DFT results

We ran PBEsol+DMFT on tetragonal iron aluminum tin carbide Fe6AlSnC2 [I4/mmm] and found that its calculated band gap is 0.00 eV.
We ran r2SCAN on LaPdSn2 [Cmcm] and found that its density of states within about 0.2 eV of the Fermi level is 0.419 states/eV per atom.
When tetragonal Ir-Pt compound Ir5Pt [P4/mmm] is calculated with MACE-MPA-0 (machine-learned potential), the volume is 14.5 Å³ per atom.
We ran HSE06 on rhombohedral mercury molybdenum fluoride HgMoF6 [R-3] and found that its calculated band gap is 0.97 eV.
We ran HSE06 on La5P4Sb [R-3m] and found that its density of states within about 0.2 eV of the Fermi level is 0.103 states/eV per atom.
We ran EAM (force field) on TiCuAg [P6/mmm] and found that its bulk modulus is 113 GPa.
When rhombohedral NiLaO3 (ε_[1-100] = +1.2%, uniaxial) is calculated with r2SCAN+SOC (remark: doubtful: the differences between the cells may be largely numerical noise or rounding), the density of states within about 0.2 eV of the Fermi level is 0.293 states/eV per atom.
We ran r2SCAN on tetragonal tantalum germanide Ta3Ge [I-4] ((001)-plane biaxial strain: -1.5%) and found that its density of states within about 0.4 eV of the Fermi level is 0.595 states/eV per atom, its energy relative to the unstrained cell is 9.026 meV/atom and its mean in-plane stress, positive in tension is -5.476 GPa.
When Co5NiIn6 [Cmmm] is calculated with PET-OMat-S (machine-learned potential), the bulk modulus is 118 GPa.
When α-GeSe [Pnma] (+1.5% uniaxial strain along [010]) is calculated with QSGW, the calculated smallest direct gap is 1.554 eV. In experiments on unstrained GeSe (Pnma), the smallest direct gap is 1.15 eV (single crystal, room-temperature absorption).
When trigonal indium magnesium titanium chloride InMgTiCl6 [P312] (fixed InCdTiCl6 cell) is calculated with optB86b-vdW, the net moment is 0.11 μB per atom.
We ran HSE06 on orthorhombic silver metasilicate [P212121] ((001) in-plane biaxial strain of +1.5%, no out-of-plane cell relaxation) and found that its calculated smallest direct gap is 2.057 eV.